formula  space group  case  functional  calculated band gap [eV]  measured
SrNb2O6 (strontium metaniobate)  P-31m, no. 162  -0.8% (0001) biaxial strain  r2SCAN  4.2  unstrained SrNb2O6 (P21/c): band gap 4.18 eV (powder, UV-vis diffuse reflectance absorption edge)